Computed values

Li4PbSe2I2 (#123), +3.6% axial strain in the [100] direction
functional: WC
computed smallest direct gap: 0.650 eV

copper indium telluride (CuInTe2) (#122)
functional: DFT-PBE
remark: doubtful: the gap is so narrow that the bands may be crossed or inverted
computed smallest direct gap: 0.109 eV
experiment: band gap = 0.96 eV

carbon (C) (#227), -1% isotropic strain within the (001) plane
functional: GW (G0W0@PBE)
computed smallest direct gap: 7.382 eV
experiment: unstrained C (diamond, Fd-3m): smallest direct gap = 7.3 eV

InGaN2 (#8), shear strain of +5.4% between the [100] and [010] directions
functional: GW (G0W0@PBE)
computed smallest direct gap: 0.926 eV
experiment: In0.5Ga0.5N (alloy, wurtzite, P63mc): band gap = 1.75 eV (film, 295 K, optical absorption)